{"compound": "ZnGeN2", "space_group": "R-3m", "method": "PET-OMAD-S (machine-learned potential)", "ΔE_f [eV atom⁻¹]": 0.04}
{"compound": "CsO", "space_group": "Immm", "system": "(001) plane strained biaxially by +2.4%", "method": "r²SCAN", "a [angstrom]": 4.435, "unit cell dimension b [angstrom]": 6.615, "lattice constant c [angstrom]": 7.474, "density [g/cm³]": 4.511, "mean nearest-neighbor separation [angstrom]": 2.244, "shortest center-to-vertex distance in the O coordination polyhedron [angstrom]": 1.513, "observed": "CsO (Immm): a = 4.322, b = 6.43, c = 7.517 Å (diffraction, on the paper's own axes); unstrained CsO (Immm): density = 4.74 g/cm³ (powder, X-ray density)"}
{"compound": "zinc-blende CdTe", "space_group": "F-43m", "system": "at 2 GPa", "method": "HSE", "calculated E_g^dir [eV]": 1.729, "observed": "CdTe (zincblende, F-43m) at ambient pressure: band gap = 1.4 eV"}
{"compound": "Fe2ZrSi2", "space_group": "I4/mmm", "method": "PET-OMAD-S (machine-learned potential)", "incompressibility [GPa]": 182}
{"compound": "smithsonite (ZnCO3)", "space_group": "R-3c", "method": "GGA-PBEsol", "atomic volume [Å³ per atom]": 9.3, "observed": "volume = 9.39 Å³/atom (diffraction)"}
{"compound": "hcp Os", "method": "r2SCAN+rVV10", "calculated E_gap [eV]": 0.00, "observed": "band gap = 0 eV (a metal, no gap)"}
{"compound": "TaRuNiAl", "space_group": "P4mm", "method": "GGA-PBEsol", "ΔE_f [eV atom⁻¹]": -0.45}
{"compound": "rock-salt BaS", "space_group": "Fm-3m", "system": "-2.4% biaxial strain in the (110) plane", "method": "vdW-DF-cx", "calculated E_g^dir [eV]": 2.212, "observed": "unstrained BaS (NaCl type, Fm-3m): smallest direct gap = 3.94 eV (single crystal, 2 K, direct gap at X point)"}
{"compound": "TiVCN", "space_group": "P3m1", "method": "r²SCAN", "incompressibility [GPa]": 296}
{"compound": "α-NaFeO2-type NaInO2", "space_group": "R-3m", "system": "using the CuInO2 cell parameters", "method": "PBE+U", "calculated E_gap [eV]": 1.03, "observed": "unstrained NaInO2 (rhombohedral delafossite, R-3m): band gap = 3.9 eV (powder, diffuse reflectance spectroscopy)"}
{"compound": "ordered Zr0.5Hf0.5N", "space_group": "P-6m2", "method": "DFT-LDA", "calculated E_gap [eV]": 0.00}
{"compound": "zincblende GaP", "system": "(001) plane strained biaxially by -0.75%", "method": "PBE0@PBE", "calculated E_g^dir [eV]": 3.546, "observed": "unstrained GaP (zincblende, F-43m): smallest direct gap = 2.78 eV (300 K)"}
{"compound": "B2 MgAg", "space_group": "Pm-3m", "method": "PET-MAD-S 1.6 (machine-learned potential)", "remark": "without LO-TO splitting", "ω_max(Γ) [cm^-1]": 206}
{"compound": "HfSe2", "space_group": "P21/c", "method": "PET-OMAD-S (machine-learned potential)", "atomic volume [Å³ per atom]": 22.1}
{"compound": "ordered In0.5Al0.5P", "space_group": "P3m1", "system": "using the GaAlP2 cell parameters", "method": "PET-MAD-S 1.6+D3(BJ) (machine-learned potential)", "frequency of the lowest Γ-point optical mode (negative values denote imaginary frequencies) [cm^-1]": 57.06}
{"compound": "TiMoVC2", "space_group": "R3m", "method": "GGA-PBEsol", "electrical resistivity at 300 K [μΩ-cm]": 19.6}